First-principles data

[DFT-HSE06] Sr₂ZrIrO₆ in C2/m: atomic volume = 12.9 Å^3/atom
[PET-OMat-S (machine-learned potential)] Ti₄FeRh in P4/mmm, -1% uniaxial deformation along [110]: atomic volume = 14.8 Å^3/atom
[r²SCAN+D3(BJ)] C₃H₆N₁₀O₃ in P1, under 2 GPa pressure: atomic volume = 8.5 Å^3/atom [experimental value: C3H6N10O3 (P1) at ambient pressure: volume = 9.53 Å³/atom (296 K, diffraction)]
[WC] PbMnCdF₆ in P312: atomic volume = 16.1 Å^3/atom
[DFT-HSE06] dichromium boride (Cr₂B) in Fddd: atomic volume = 9.1 Å^3/atom [experimental value: Cr2B (I4/mcm): volume = 9.67 Å³/atom (diffraction)]
[BEEF-vdW] Al₃Ni₄ in I4/mmm: atomic volume = 12.4 Å^3/atom
[PET-OMAD-S (machine-learned potential)] In₄SnSb₂Se in Fmm2: atomic volume = 33.5 Å^3/atom
[DFT-PBEsol] TaMoRuIr₅ in Pmm2: atomic volume = 14.4 Å^3/atom
[DFT-r2SCAN] Li₂ZnGeS₄ in Pmn2₁: atomic volume = 19.9 Å^3/atom [experimental value: Li2ZnGeS4 (Pc): volume = 19.84 Å³/atom (296 K, diffraction)]
[DFT-HSE06] TiZnAl in P63/mmc, +1% uniaxial strain along [1-100]: atomic volume = 15.5 Å^3/atom
[r²SCAN+D3(BJ)] C14H12F12I2N2 in P-1, at 6 GPa: atomic volume = 9.2 Å^3/atom [experimental value: C14H12F12I2N2 (P-1) at ambient pressure: volume = 12.08 Å³/atom (90 K, diffraction)]
[DFT-r2SCAN] Ta₄N₅ in I4/m: atomic volume = 11.2 Å^3/atom